We ran DFT (PBEsol) on tetragonal SrIrNiP$_2$ in I$\bar{4}$m2, tetragonal (on the lattice of CaIrNiP2) and found that its phonon-limited in-plane resistivity ρ$_{ab}$ at room temperature is 66.25 μΩ-cm, its phonon resistivity ρ$_{ph}$ parallel to c at room temperature is 27.70 μΩ-cm, its total EPC strength λ is 0.521 and its mean free path of electrons at room temperature is 4.656 nm.

We ran r2SCAN meta-GGA on SrPt2GaAl in I-4m2 and found that its phonon-limited in-plane resistivity ρ$_{ab}$ at room temperature is 10.31 μΩ-cm, its phonon resistivity ρ$_{ph}$ parallel to c at room temperature is 23.58 μΩ-cm, its total EPC strength λ is 0.400 and its mean free path of electrons at room temperature is 9.646 nm.

We ran r2SCAN meta-GGA on Ta5VCN5 in P3m1 and found that its phonon-limited in-plane resistivity ρ$_{ab}$ at room temperature is 17.87 μΩ-cm, its phonon resistivity ρ$_{ph}$ parallel to c at room temperature is 242.4 μΩ-cm, its total EPC strength λ is 0.240 and its mean free path of electrons at room temperature is 11.52 nm.

We ran r2SCAN meta-GGA on YTa3Al8 in R3m (on the lattice of YZr3Al8) and found that its phonon-limited in-plane resistivity ρ$_{ab}$ at room temperature is 101.3 μΩ-cm, its phonon resistivity ρ$_{ph}$ parallel to c at room temperature is 115.6 μΩ-cm, its total EPC strength λ is 1.191 and its mean free path of electrons at room temperature is 2.981 nm.

We ran DFT (PBEsol) on hexagonal Ca$_3$Al$_4$Zn$_2$ in P$\bar{6}$2m, hexagonal (on the lattice of Ca3Al4Sn2) and found that its phonon-limited in-plane resistivity ρ$_{ab}$ at room temperature is 37.52 μΩ-cm, its phonon resistivity ρ$_{ph}$ parallel to c at room temperature is 18.29 μΩ-cm, its total EPC strength λ is 0.390 and its mean free path of electrons at room temperature is 6.594 nm.

When tetragonal SrPd$_2$Si$_2$ in I4/mmm, tetragonal is calculated with DFT (PBEsol), the phonon-limited in-plane resistivity ρ$_{ab}$ at room temperature is 24.73 μΩ-cm, the phonon resistivity ρ$_{ph}$ parallel to c at room temperature is 18.20 μΩ-cm, the total EPC strength λ is 0.520 and the mean free path of electrons at room temperature is 5.591 nm.

When Y3AgZn2 in P-3m1 is calculated with r2SCAN meta-GGA, the phonon-limited in-plane resistivity ρ$_{ab}$ at room temperature is 41.36 μΩ-cm, the phonon resistivity ρ$_{ph}$ parallel to c at room temperature is 53.91 μΩ-cm, the total EPC strength λ is 0.510 and the mean free path of electrons at room temperature is 3.567 nm.

We ran r2SCAN meta-GGA on hexagonal HfReSi in P$\bar{6}$2m, hexagonal (on the lattice of TaReSi) and found that its phonon-limited in-plane resistivity ρ$_{ab}$ at room temperature is 65.42 μΩ-cm, its phonon resistivity ρ$_{ph}$ parallel to c at room temperature is 19.88 μΩ-cm, its total EPC strength λ is 0.194 and its mean free path of electrons at room temperature is 9.915 nm.

We ran r2SCAN meta-GGA on rhombohedral Cu$_2$Ni$_3$Sn$_2$ in R$\bar{3}$m, rhombohedral (on the lattice of Au2Ni3Sn2) and found that its phonon-limited in-plane resistivity ρ$_{ab}$ at room temperature is 16.55 μΩ-cm, its phonon resistivity ρ$_{ph}$ parallel to c at room temperature is 38.83 μΩ-cm, its total EPC strength λ is 0.485 and its mean free path of electrons at room temperature is 5.754 nm.

We ran r2SCAN meta-GGA on tetragonal BaRu$_2$GeAs in I4mm, tetragonal and found that its phonon-limited in-plane resistivity ρ$_{ab}$ at room temperature is 32.13 μΩ-cm, its phonon resistivity ρ$_{ph}$ parallel to c at room temperature is 19.13 μΩ-cm, its total EPC strength λ is 0.278 and its mean free path of electrons at room temperature is 8.343 nm.

When tetragonal NbZnIn$_2$ in P4/mmm, tetragonal is calculated with r2SCAN meta-GGA, the phonon-limited in-plane resistivity ρ$_{ab}$ at room temperature is 40.78 μΩ-cm, the phonon resistivity ρ$_{ph}$ parallel to c at room temperature is 38.37 μΩ-cm, the total EPC strength λ is 0.779 and the mean free path of electrons at room temperature is 4.062 nm.

We ran DFT (PBEsol) on tetragonal LaPtZnAl$_2$ in I4mm, tetragonal (on the lattice of SrPtZnAl2) and found that its phonon-limited in-plane resistivity ρ$_{ab}$ at room temperature is 21.59 μΩ-cm, its phonon resistivity ρ$_{ph}$ parallel to c at room temperature is 38.65 μΩ-cm, its total EPC strength λ is 0.463 and its mean free path of electrons at room temperature is 5.699 nm.

When rhombohedral Ca$_2$PtNi$_3$ in R$\bar{3}$m, rhombohedral is calculated with r2SCAN meta-GGA, the phonon-limited in-plane resistivity ρ$_{ab}$ at room temperature is 24.54 μΩ-cm, the phonon resistivity ρ$_{ph}$ parallel to c at room temperature is 21.37 μΩ-cm, the total EPC strength λ is 0.284 and the mean free path of electrons at room temperature is 5.949 nm.

We ran DFT (PBEsol) on hexagonal HfTaN$_2$ in P6$_3$/mmc, hexagonal and found that its phonon-limited in-plane resistivity ρ$_{ab}$ at room temperature is 55.64 μΩ-cm, its phonon resistivity ρ$_{ph}$ parallel to c at room temperature is 32.54 μΩ-cm, its total EPC strength λ is 1.265 and its mean free path of electrons at room temperature is 2.367 nm.

We ran r2SCAN meta-GGA on rhombohedral Nb$_5$W$_2$ in R$\bar{3}$m, rhombohedral and found that its phonon-limited in-plane resistivity ρ$_{ab}$ at room temperature is 14.73 μΩ-cm, its phonon resistivity ρ$_{ph}$ parallel to c at room temperature is 15.57 μΩ-cm, its total EPC strength λ is 0.675 and its mean free path of electrons at room temperature is 5.077 nm.

We ran r2SCAN meta-GGA on trigonal Ti$_2$CN in P3m1, trigonal and found that its phonon-limited in-plane resistivity ρ$_{ab}$ at room temperature is 19.84 μΩ-cm, its phonon resistivity ρ$_{ph}$ parallel to c at room temperature is 26.43 μΩ-cm, its total EPC strength λ is 0.537 and its mean free path of electrons at room temperature is 5.909 nm.

When ZrCu2Ga in P63/mmc (on the lattice of ZrCu2Sn) is calculated with DFT (PBEsol), the phonon-limited in-plane resistivity ρ$_{ab}$ at room temperature is 45.21 μΩ-cm, the phonon resistivity ρ$_{ph}$ parallel to c at room temperature is 65.79 μΩ-cm, the total EPC strength λ is 0.516 and the mean free path of electrons at room temperature is 3.646 nm.

When LaPtP in I41md is calculated with r2SCAN meta-GGA, the phonon-limited in-plane resistivity ρ$_{ab}$ at room temperature is 72.96 μΩ-cm, the phonon resistivity ρ$_{ph}$ parallel to c at room temperature is 164.4 μΩ-cm, the total EPC strength λ is 0.426 and the mean free path of electrons at room temperature is 3.651 nm.

We ran DFT (PBEsol) on tetragonal V$_2$SiSb$_3$ in P$\bar{4}$m2, tetragonal (on the lattice of Ti2SiSb3) and found that its phonon-limited in-plane resistivity ρ$_{ab}$ at room temperature is 113.8 μΩ-cm, its phonon resistivity ρ$_{ph}$ parallel to c at room temperature is 124.4 μΩ-cm, its total EPC strength λ is 0.450 and its mean free path of electrons at room temperature is 2.404 nm.

We ran DFT (PBEsol) on tetragonal InZrPd$_2$ in P4/mmm, tetragonal and found that its phonon-limited in-plane resistivity ρ$_{ab}$ at room temperature is 59.86 μΩ-cm, its phonon resistivity ρ$_{ph}$ parallel to c at room temperature is 90.86 μΩ-cm, its total EPC strength λ is 1.045 and its mean free path of electrons at room temperature is 3.192 nm. In the lab, InZrPd2 (Fm-3m) shows an electron–phonon coupling constant of 0.55 (polycrystal, by McMillan's formula, inverted McMillan formula from Tc and the Debye temperature).

We ran r2SCAN meta-GGA on tetragonal Ti$_4$CN$_2$ in I4/mmm, tetragonal and found that its phonon-limited in-plane resistivity ρ$_{ab}$ at room temperature is 38.46 μΩ-cm, its phonon resistivity ρ$_{ph}$ parallel to c at room temperature is 41.64 μΩ-cm, its total EPC strength λ is 0.663 and its mean free path of electrons at room temperature is 2.936 nm.

When trigonal TiNbGeC in P$\bar{3}$m1, trigonal is calculated with r2SCAN meta-GGA, the phonon-limited in-plane resistivity ρ$_{ab}$ at room temperature is 17.17 μΩ-cm, the phonon resistivity ρ$_{ph}$ parallel to c at room temperature is 40.46 μΩ-cm, the total EPC strength λ is 0.390 and the mean free path of electrons at room temperature is 6.798 nm.

When tetragonal LaTa$_2$Ir$_2$ in I4/mmm, tetragonal is calculated with r2SCAN meta-GGA, the phonon-limited in-plane resistivity ρ$_{ab}$ at room temperature is 14.52 μΩ-cm, the phonon resistivity ρ$_{ph}$ parallel to c at room temperature is 29.49 μΩ-cm, the total EPC strength λ is 0.323 and the mean free path of electrons at room temperature is 8.059 nm.

When hexagonal Mg$_3$Sc$_3$Zn$_2$Al in P$\bar{6}$2m, hexagonal (on the lattice of Mg3Y3Zn2Al) is calculated with DFT (PBEsol), the phonon-limited in-plane resistivity ρ$_{ab}$ at room temperature is 111.4 μΩ-cm, the phonon resistivity ρ$_{ph}$ parallel to c at room temperature is 28.89 μΩ-cm, the total EPC strength λ is 0.401 and the mean free path of electrons at room temperature is 3.827 nm.

We ran r2SCAN meta-GGA on hexagonal Ta$_2$Nb$_3$CN$_4$ in P$\bar{6}$m2, hexagonal and found that its phonon-limited in-plane resistivity ρ$_{ab}$ at room temperature is 19.64 μΩ-cm, its phonon resistivity ρ$_{ph}$ parallel to c at room temperature is 73.03 μΩ-cm, its total EPC strength λ is 0.264 and its mean free path of electrons at room temperature is 8.935 nm.

When YAl2Ge2 in P-3m1 is calculated with r2SCAN meta-GGA, the phonon-limited in-plane resistivity ρ$_{ab}$ at room temperature is 12.73 μΩ-cm, the phonon resistivity ρ$_{ph}$ parallel to c at room temperature is 119.4 μΩ-cm, the total EPC strength λ is 0.324 and the mean free path of electrons at room temperature is 9.917 nm.

When hexagonal TiHfCAs in P6$_3$mc, hexagonal (on the lattice of TiNbCAs) is calculated with DFT (PBEsol), the phonon-limited in-plane resistivity ρ$_{ab}$ at room temperature is 41.93 μΩ-cm, the phonon resistivity ρ$_{ph}$ parallel to c at room temperature is 33.52 μΩ-cm, the total EPC strength λ is 0.753 and the mean free path of electrons at room temperature is 3.357 nm.

We ran DFT (PBEsol) on trigonal VMoN in P31m, trigonal and found that its phonon-limited in-plane resistivity ρ$_{ab}$ at room temperature is 53.20 μΩ-cm, its phonon resistivity ρ$_{ph}$ parallel to c at room temperature is 42.06 μΩ-cm, its total EPC strength λ is 0.730 and its mean free path of electrons at room temperature is 2.237 nm.

We ran r2SCAN meta-GGA on hexagonal ordered Mg$_{0.5}$Zn$_{1.5}$Cu in P6/mmm, hexagonal and found that its phonon-limited in-plane resistivity ρ$_{ab}$ at room temperature is 12.25 μΩ-cm, its phonon resistivity ρ$_{ph}$ parallel to c at room temperature is 6.794 μΩ-cm, its total EPC strength λ is 0.389 and its mean free path of electrons at room temperature is 12.21 nm.

We ran r2SCAN meta-GGA on rhombohedral CaScSe$_2$ in R$\bar{3}$m, rhombohedral (on the lattice of CaYSe2) and found that its phonon-limited in-plane resistivity ρ$_{ab}$ at room temperature is 40.54 μΩ-cm, its phonon resistivity ρ$_{ph}$ parallel to c at room temperature is 59.57 μΩ-cm, its total EPC strength λ is 0.381 and its mean free path of electrons at room temperature is 4.236 nm.

We ran DFT (PBEsol) on 4H-copper in P6$_3$/mmc, hexagonal and found that its phonon-limited in-plane resistivity ρ$_{ab}$ at room temperature is 1.987 μΩ-cm, its phonon resistivity ρ$_{ph}$ parallel to c at room temperature is 1.885 μΩ-cm, its total EPC strength λ is 0.134 and its mean free path of electrons at room temperature is 36.53 nm. When Cu (Fm-3m) is measured, the resistivity is 1.72 μΩ cm (OFHC copper), the resistivity is 1.72 μΩ cm (bulk) and the electron–phonon coupling constant is 0.13 (average over Fermi surface).

We ran DFT (PBEsol) on tetragonal Mo$_5$W in P4/mmm, tetragonal and found that its phonon-limited in-plane resistivity ρ$_{ab}$ at room temperature is 5.819 μΩ-cm, its phonon resistivity ρ$_{ph}$ parallel to c at room temperature is 6.180 μΩ-cm, its total EPC strength λ is 0.404 and its mean free path of electrons at room temperature is 12.32 nm.